NdZnAl (P-62m) by GGA-PBEsol → net magnetic moment μ 1.26 Bohr magnetons per atom
MnCoZn6 (Fm-3m, #225) by MS-B86bl → net magnetic moment μ 0.45 Bohr magnetons per atom
La2FeGaC (P4/mmm, #123), constrained to the Sc2FeGaC lattice by optB86b-vdW → net magnetic moment μ 0.00 Bohr magnetons per atom
FeGa (Pm-3m, #221) by r²SCAN → net magnetic moment μ 1.12 Bohr magnetons per atom
CrAu6In (P4/mmm, #123), spins antiparallel between neighbouring (110) planes by GGA-PBEsol → net magnetic moment μ 0.00 Bohr magnetons per atom
Cu6CoNi (P-6m2, #187) by LDA (VWN) → net magnetic moment μ 0.20 Bohr magnetons per atom
Mo3VS3Se5 (P3m1) by rev-vdW-DF2 → net magnetic moment μ 0.06 Bohr magnetons per atom
MoPO5 (C2/c, #15) by HSE → net magnetic moment μ 0.14 Bohr magnetons per atom
Pd2NiIn (P4/mmm, #123) by GGA-PBEsol → net magnetic moment μ 0.13 Bohr magnetons per atom
Mn2FeIr2CoAl2 (P-4m2, #115) by AM05 → net magnetic moment μ 0.88 Bohr magnetons per atom
Ga2CrTeO8 (Cmmm, #65), (001)-plane biaxial strain: -2.4% by r²SCAN → net magnetic moment μ 0.17 Bohr magnetons per atom
VTaSe4 (P2/c, #13) by HSE → net magnetic moment μ 0.34 Bohr magnetons per atom
ilmenite NiTiO3 (R-3) by HSE (remark: not the ground state) → net magnetic moment μ 0.40 Bohr magnetons per atom; vs measured: saturation moment per atom = 0.446 μB (in a saturating field, 1.5 K, pulsed-field magnetisation)
nickel (Pm-3n, #223) by GGA-PBEsol → net magnetic moment μ 0.57 Bohr magnetons per atom; vs measured: Ni (Fm-3m): saturation moment per atom = 0.6 μB (bulk value)
Cu2MnHfS4 (Fmm2, #42) by GGA-PBEsol → net magnetic moment μ 0.00 Bohr magnetons per atom
CrPt5 (Pm, #6), ε_[010] = +2.4%, uniaxial by HSE → net magnetic moment μ 0.00 Bohr magnetons per atom
Li2NiBr5 (Cm, #8), biaxially strained by +1.6% in the (010) plane, cell otherwise fixed by HSE12 → net magnetic moment μ 0.00 Bohr magnetons per atom
Cr2ZrS4 (C2/m, #12), spins antiparallel between neighbouring (100) planes by HSE → net magnetic moment μ 0.00 Bohr magnetons per atom
FrCrF6 (R-3m, #166), spins antiparallel between neighbouring (0001) planes by r²SCAN → net magnetic moment μ 0.00 Bohr magnetons per atom
PbMoF6 (R-3m) by rev-vdW-DF2 → net magnetic moment μ 0.25 Bohr magnetons per atom
CsMoSO6 (P312) by PBEsol+SOC → net magnetic moment μ 0.08 Bohr magnetons per atom
ScTiFe2C (P4/mmm, #123), constrained to the ScMnFe2C lattice by HSE03 → net magnetic moment μ 0.87 Bohr magnetons per atom
NiTeMoO6 (P21212, #18) by r²SCAN (remark: not the ground state) → net magnetic moment μ 0.22 Bohr magnetons per atom
cubic BaVO3, ε_[111] = -1.5%, uniaxial by DFT-LDA (remark: doubtful) → net magnetic moment μ 0.00 Bohr magnetons per atom